Simulation summary

## WMo6C7 (P-6m2, hexagonal), P = 4 GPa
DFT-PBEsol results
theoretical band gap: 0.0 eV

## ordered CdS0.4Se0.2Te0.4 (R3m, rhombohedral), -2.25% axial strain along [0001] at fixed cross-section
hybrid DFT (HSE06) results
theoretical band gap: 0.9 eV

## sphalerite-type cadmium selenide, [001] axis strained uniaxially by +1.5%
DFT-PBE results
cell volume per atom: 30 Å^3/atom
experiment: unstrained CdSe (P63mc): volume 28.05 Å³/atom (diffraction)

## beta-gallium selenide, (0001)-plane biaxial strain: -2.25%
PET-MAD-S 1.6+D3(BJ) (machine-learned potential) results
softest optical mode frequency at q = 0 (negative if unstable): 18.10 1/cm

## Co4GePt (P-6m2, hexagonal), lattice fixed to that of Co4GeSi
DFT-PBE results
net spin moment: 0.8 μ_B/atom

## KLaRu2O6 (P4/mmm), +2.4% shear strain between [110] and [001]
MACE-MPA-0 (machine-learned potential) results
E_strained − E_unstrained: 1.410 meV atom⁻¹
shear component of the stress tensor: 1.476 GPa

## BaNi2As2 (C2/m)
DFT-PBE results
E_f: -0.7 eV per atom

## CuAlI4, sheet
PBE+D3(BJ) results
ionization potential: 4.7 eV

## Co6ZrSiGe5 (P6mm, hexagonal), (0001)-plane biaxial strain: -3%
LAK results
E_strained − E_unstrained: 27.81 meV atom⁻¹
average in-plane stress (tensile positive): -12.10 GPa

## Li2TaOsO6 (R3), -2.4% biaxial strain in the (0001) plane
DFT-PBE results
net spin moment: 0.3 μ_B/atom

## ZrPtGe2Si2 (C2, monoclinic)
WC results
N(E) within ~0.2 eV of EF: 0.510 states/eV per atom

## AlNbO4 (aluminum niobate) (P-4m2, tetragonal), P = 5 GPa
vdW-DF results
cell volume per atom: 10 Å^3/atom

## ordered GeS0.125Se0.875 (Pm, monoclinic)
DFT (LDA) results
direction-averaged hole mass mh (harmonic mean): 0.329 m_e

## CoPt3GeSi3 (Pm)
WC results
remark: doubtful: it includes the strain energy of another functional's geometry
E_f: -0.6 eV per atom

## MnCo7 (Cmm2)
DFT-PBE results
N(E) within ~0.2 eV of EF: 1.102 states/eV per atom
maximum site-projected spin moment: 2.700 Bohr magnetons

## Fe6Co5Pt (Pmmm, orthorhombic)
EAM (force field) results
softest optical mode frequency at q = 0 (negative if unstable): 95.61 1/cm

## CeAgCuGe2 (I-4m2, tetragonal), (001)-plane biaxial strain: +0.5%
DFT-PBE results
relative change in the (001) interplanar spacing: -0.485 %

## NaLiO (P6_3/mmc, hexagonal)
DFT (LDA) results
cell volume per atom: 10 Å^3/atom

## In5AlSb6 (P3m1, trigonal)
optB88-vdW results
cell volume per atom: 36 Å^3/atom

## ordered MoS1.5Se0.5 (P2_1/m, monoclinic), [010] axis strained uniaxially by +1.5%
PBE+D3(BJ) results
remark: doubtful
me*: 0.89 m_e

## YScO3 (R-3)
DFT (r2SCAN) results
E_f: -3.9 eV per atom

## Mo2RuCo (P4/mmm, tetragonal)
DFT-PBEsol results
N(E) within ~0.2 eV of EF: 0.931 states/eV per atom
⟨vF⟩: 4.617 10⁵ m/s
Voigt–Reuss–Hill shear modulus: 128.5 GPa
Young's modulus (Voigt–Reuss–Hill average): 336.1 GPa
elastic constant C11: 529.5 GPa
elastic constant C12: 110.2 GPa

## MnSn3Te4 (Pm-3m, cubic)
SevenNet-0 (machine-learned potential) results
remark: not the ground state
E_f: -0.2 eV per atom

## VS2 (vanadium disulfide), sheet
DFT-PBE results
net spin moment: 0.3 μ_B/atom